First-principles data

Calculations on Hf$_2$Zr$_2$VMoNi$_2$ in I4mm with DFT-LDA yield a magnetic moment of 0.00 μB per atom.
With r²SCAN+SOC, we obtain for cubic BaFeO$_3$ in Pm$\bar{3}$m a magnetic moment of 0.80 μB per atom. Measurements on it find a saturation moment per atom of 0.7 μB (cubic perovskite, powder, in a saturating field, magnetisation).